Calculated properties

| compound | space group | method | result | expt. |
|---|---|---|---|---|
| calcium rhenium nitride CaReN3 | R3c | r²SCAN | E_f -0.60 eV per atom | - |
| Ba2BC2N2(CN) | P21/m | r²SCAN | cell volume per atom 18.6 Å3/atom | - |
| cesium nickel fluoride CsNi2F6 | Imma | r2SCAN+U | maximum local moment m_max 2.21 μ_B; magnetisation μ0M 0.43 T | - |
| silver technetium chloride Ag2TcCl6 | R-3 | r2SCAN+rVV10 | density 4.33 g/cm^3; decomposition energy ΔEd (compound minus competing phases) -30 meV/atom; E_coh 3.22 eV per atom | - |
| lithium platinate | C2/m | HSE | calculated bandgap 3.74 eV | band gap = 2.3 eV (UV-visible reflectance) |
| scandium silicide Sc5Si3 | I4/mcm | GGA-PBE | maximum local moment m_max 0.08 μ_B; magnetisation μ0M 0.05 T; absolute spin polarisation at the Fermi level 33 %; energy of the lowest non-ferromagnetic order relative to the ferromagnetic state 1 meV per magnetic atom | - |
| WTcCl6 | C2/m | r2SCAN+U+rVV10 | cell volume per atom 23.5 Å3/atom | - |
| Y2C2Te | C2/m | r²SCAN | net spin moment 0.00 μB per atom | - |
| Ga2SnSi2Te3 | R3m | r2SCAN+rVV10 | calculated bandgap 0.52 eV | - |
| Sc3Ru3BP2 | P-62m | GGA-PBE | density 6.63 g/cm^3; decomposition energy ΔEd (compound minus competing phases) -48 meV/atom; E_coh 6.16 eV per atom; total density of states (TDOS) at EF 0.22 per eV per atom | - |
| BaLa2FeS5 | I4/mcm | r²SCAN | calculated bandgap 0.22 eV | - |
| thallium cadmium tin telluride Tl2CdSnTe4 | I-42m | HSEsol | calculated Eg (direct) 0.81 eV; calculated electronic band gap Eg with SOC included 0.58 eV; density 7.50 g/cm^3; decomposition energy ΔEd (compound minus competing phases) -18 meV/atom | - |
| lead nickel oxide PbNi3O6 | R3 | r2SCAN+U | calculated Eg (direct) 0.83 eV | - |
| potassium hexafluorocuprate(III) | P2_1/c | r²SCAN | maximum spin polarization of the current over all directions 0.0 %; maximum altermagnetic splitting ΔE_max 0.00 eV; average altermagnetic spin splitting 0.000 eV; energy gain of the most stable altermagnetic configuration over the lowest non-altermagnetic one -0.6 meV per magnetic atom | - |
| rubidium vanadium oxide Rb2V2O5 | C2/m | r2SCAN+rVV10 | bulk elastic modulus 68 GPa | - |
| thallium manganese iodide Tl3MnI5 | I4/mcm | r2SCAN+U | maximum local moment m_max 4.51 μ_B; magnetisation μ0M 0.00 T; energy of the lowest non-ferromagnetic order relative to the ferromagnetic state -1 meV per magnetic atom | - |
| Li6O4 | P-3m1 | r2SCANh | calculated bandgap 5.25 eV | - |
| HfRuGe | Ima2 | GGA-PBE | E_f -0.74 eV per atom | - |
| intermetallic GdIr2Be2 | I4/mmm | r²SCAN | maximum local moment m_max 7.07 μ_B; magnetisation μ0M 0.00 T; absolute spin polarisation at the Fermi level 0.0 %; energy of the lowest non-ferromagnetic order relative to the ferromagnetic state -6 meV per magnetic atom | - |
| tetragonal CsAuCl3 | I4/mmm | GGA-PBE | calculated Eg (direct) 0.94 eV | - |
| Re2Ti2SrBa3O12 | P4/mmm | r²SCAN | cell volume per atom 12.8 Å3/atom | - |
| CoCs4O2I | Immm | r²SCAN | maximum local moment m_max 2.02 μ_B; magnetisation μ0M 0.00 T; absolute spin polarisation at the Fermi level 0.0 %; energy of the lowest non-ferromagnetic order relative to the ferromagnetic state -22 meV per magnetic atom | - |
| potassium hexafluoroantimonate | R-3 | HSE | calculated bandgap 7.67 eV | - |
| calcium yttrium telluride Ca3Y2Te6 | R-3m | r²SCAN | E_f -1.79 eV per atom | - |